DFT results

Crystal	Space group	Case	Theory	Calculated band gap [eV]	experiment
hexagonal xenon	P6_3/mmc	-	HISS	7.86	Xe (solid, Fm-3m): band gap 9.32 eV (4.2 K, exciton absorption series limit)
trigonal KNiRhCl6	P312	-	N12-SX	3.70	-
Fr2TeCl6	Fm-3m	+0.8% biaxial strain in the (110) plane	r²SCAN	2.97	-
orthorhombic V3WCo2Ge3	Amm2	-	HISS	0.00	-
triclinic HgGaCl4	P-1	-	HSE06+D3	3.95	-
orthorhombic MgHg4Zn2Se7	Imm2	-	HSE06	0.75	-
monoclinic Cs2H2Te	C2/c	+2% biaxial strain in the (010) plane, other dimensions held	r²SCAN+rVV10	3.01	-
Ta6Mo	I4/mmm	at 6 GPa	LDA (VWN)	0.00	-
monoclinic In5GaAs2Sb4	Pm	-	GGA-PBEsol	0.00	-
trigonal W2Ir3Ru3	P-3m1	on the lattice of Nb2Ir3Ru3	HSE06	0.00	-
La4TiZrO10	Amm2	-	HSE06	4.81	-
Be2Hf	P6/mmm	+2.25% uniaxial strain along [11-20]	GW (G0W0@PBEsol)	0.00	-
trigonal TiPtS4	P-3m1	-	r²SCAN+rVV10	0.37	-
rhombohedral In2Al5Sb6As	R3m	-4.5% biaxial strain in the (0001) plane, other dimensions held	PBEsol0	1.45	-
orthorhombic Hf2Ga3Si	Fddd	-	r²SCAN	0.00	-
monoclinic Mo3WO12	Cm	-	HSE06	2.98	-
monoclinic NiIrGe2	P2_1/m	-	GGA-PBEsol	0.00	-
rhombohedral InGaCdO4	R3m	-	WC	0.61	-
MgPbSn2Te4	Imma	Imma order with 46% unlike pairs	PBE0	0.84	-
C4H6N6S3	C2/c	-	HSE06+D3(BJ)	2.73	-
stannite-type copper cadmium tin sulfide	-	+0.5% uniaxial strain along [100]	HSE06	1.23	unstrained Cu2CdSnS4 (stannite, I-42m): band gap 1.24 eV (300 K, direct, average or recommended value)
monoclinic Mo3ReS6Te2	Cm	-	rev-vdW-DF2	0.00	-
rhombohedral Cu2NbVO6	R3	-	GGA-PBEsol	0.73	-
fcc Ir	Fm-3m	-	HSE12s	0.00	band gap 0 eV (a metal, no gap)